Simulation summary

| Compound | Space group | Case | Functional | Result | lab value |
|---|---|---|---|---|---|
| Ag2HgS2 | C2/m | - | r²SCAN+D4 | mass per unit volume 7.56 g/cm^3; decomposition energy (negative if stable) 17 meV per atom | Ag2HgS2 (imiterite, P21/c): density 7.846 g/cm³ (calculated from cell, X-ray) |
| KInP2 | P-421m | - | r²SCAN+rVV10 | atomic volume 29.7 Å³ per atom | - |
| Li3Lu5O9 | Pc | - | HSE06 | atomic volume 12.5 Å³ per atom | - |
| Ba2EuCu3O6 | P4/mmm | - | r2SCAN | atomic volume 14.9 Å³ per atom | - |
| SbPO3F2 | P1 | - | r²SCAN+D4 | magnetic moment 0.00 Bohr magnetons per atom | - |
| Rb2LiGaF6 | Fm-3m | - | r²SCAN+rVV10 | atomic volume 13.3 Å³ per atom | Rb2LiGaF6 (R-3m): volume 14.17 Å³/atom (diffraction) |
| NbVO4 | P212121 | - | r2SCAN | ΔHf -2.78 eV/atom | - |
| KSr2CoO4 | C2/c | - | r²SCAN+U | mass per unit volume 4.30 g/cm^3; decomposition energy (negative if stable) 84 meV per atom | - |
| CrNiRh | P4/mmm | - | r2SCAN | theoretical energy band gap 0.00 eV | - |
| Rb3Mg2PbBi3 | Pmmn | - | r²SCAN+rVV10 | magnetic moment 0.00 Bohr magnetons per atom | - |
| Fe2VO5 | C2/m | - | r²SCAN+rVV10 | atomic volume 12.8 Å³ per atom | - |
| manganese titanate-I | - | - | PBE | theoretical minimum direct band gap 1.45 eV | - |
| Co3Ni2Be4B | P4/mmm | - | r2SCAN | largest atomic magnetic moment 0.05 μB; magnetization 0.01 T; abs((N_↑ − N_↓)/(N_↑ + N_↓)) at EF 5 % | - |
| ThMnPN | P4/nmm | - | r²SCAN+rVV10 | compression modulus 89 GPa | - |
| Cs2Rb3K4As3 | P-3m1 | - | r²SCAN+rVV10 | mass per unit volume 3.57 g/cm^3; E_coh per atom 1.87 eV/atom | - |
| K3Na3Au2S4 | R32 | - | HSE06 | ΔHf -1.00 eV/atom | - |
| KClO3 | Pnma | - | PBEsol | mass per unit volume 2.34 g/cm^3 | KClO3 (P21/m): density 2.3 g/cm³ (293 K, printed as specific gravity) |
| KBaTa2S6 | P-3m1 | - | r2SCAN | magnetic moment 0.00 Bohr magnetons per atom | - |
| Hf3Ni3Zn3H2 | P-62m | - | r2SCAN | compression modulus 157 GPa | - |
| ScIrS3 | R-3 | - | r2SCAN | atomic volume 18.6 Å³ per atom | - |
| Sr2SiS4 | Ama2 | start: r²SCAN | G₀W₀@r²SCAN | minimum over k of Ec(k) − Ev(k) in r2SCAN-based G0W0 5.34 eV; energy of the minimum direct gap above Eg in r²SCAN-based G₀W₀ 0.12 eV | Sr2SiS4 (P21/m): optical gap 4.35 eV (roughly, the onset of absorption, at an unstated temperature, by diffuse reflectance, on a powder) |
| antiperovskite tetracobalt nitride | - | - | PBE | largest atomic magnetic moment 1.97 μB; magnetization 1.43 T; abs((N_↑ − N_↓)/(N_↑ + N_↓)) at EF 85 %; min(E_non-FM) − EFM 103 meV per magnetic atom | Co4N (Pm-3m): ordered moment 1.43 μB (film, for Co, 300 K, XMCD) |
| TiSb2O6 | P3 | - | r²SCAN+D4 | mass per unit volume 5.44 g/cm^3 | - |
| UBe2C2 | P-3m1 | - | r2SCAN | largest atomic magnetic moment 1.47 μB; magnetization 0.00 T; abs((N_↑ − N_↓)/(N_↑ + N_↓)) at EF 0.0 %; min(E_non-FM) − EFM -6 meV per magnetic atom | - |